First-principles data

| formula | space group | case | method | remark | result | experiment |
|---|---|---|---|---|---|---|
| Y4PO4Cl | C2/m | - | DFT (PBE) | - | formation energy per atom -2.96 eV/atom | - |
| Nb2Se3Te | P3m1 | - | PBE+D3(BJ) | doubtful | density of states N(E) averaged over approximately E_F ± 0.4 eV 0.772 states/eV per atom | - |
| cubic ThO2 | - | biaxially strained by +1% in the (001) plane | PBEsol+D3(BJ)-ATM | - | lowest zone-center optical phonon frequency (negative if imaginary) 279.7 1/cm; direction-averaged optical dielectric constant 4.906; directionally averaged long-wavelength refractive index 2.215; n_e − n_o -0.018 | unstrained ThO2 (Fm-3m): electronic permittivity 4.7 (295 K, infrared ellipsometry), refractive index 2.2 (visible spectrum) |
| Ba3HfTi2O9 | Cmm2 | - | DFT (PBEsol) | - | formation energy per atom -3.34 eV/atom | - |
| In8Te2Se3S3 | Cm | - | PET-OMat-S+D3(BJ) (machine-learned potential) | - | shear modulus (VRH average) 12.29 GPa; Young's modulus E in the Hill approximation 31.93 GPa; ν_VRH 0.298 | - |
| YAlO3 | Imma | +2% biaxial (001) strain at constant perpendicular cell length | GLLB-SC | - | calculated band-gap energy 7.93 eV | - |
| TaV2 Laves phase | Fd-3m | uniaxially strained by +2% along [001] | AM05 | without LO-TO splitting | highest phonon wavenumber at q = 0 (without LO–TO splitting) 373 1/cm | - |
| GeWTe3 | - | 2D sheet | DFT (PBE) | - | E_vac − E_VBM 4.32 eV | - |
| La3ScAl2O9 | P4/mmm | - | DFT (PBE) | - | m_e* 0.63 m₀ | - |
| Mo3VS7Se | Cm | under 6 GPa | DFT-LDA | doubtful | density of states N(E) averaged over approximately E_F ± 0.4 eV 0.244 states/eV per atom | - |
| Sb2SeTe2 | - | 2D sheet, under an in-plane biaxial strain of +2.4% | DFT (PBE) | without LO-TO splitting | highest phonon wavenumber at q = 0 (without LO–TO splitting) 170 1/cm | - |
| alpha-SnSe | Pnma | +2.4% biaxial strain in the (100) plane, other dimensions held | GLLB-SC | - | m_h* (harmonic average over directions) 0.344 m₀ | unstrained SnSe (Pnma): hole mass 0.35 m_e (photoemission) |
| CdMn3V4O12 | C2/m | - | PBE+U | - | formation energy per atom -2.21 eV/atom | - |
| BiSc2GaN4 | C2/m | - | DFT (PBEsol) | - | volume per atom 12.2 Å3/atom | - |
| Al2SeS | P-3m1 | - | CHGNet 0.3.0+D3(BJ) (machine-learned potential) | - | volume per atom 21.8 Å3/atom | - |
| B2AsSb | P-4m2 | biaxially strained by -2% in the (001) plane | MACE-MPA-0+D3(BJ) (machine-learned potential) | - | lowest zone-center optical phonon frequency (negative if imaginary) 129.7 1/cm | - |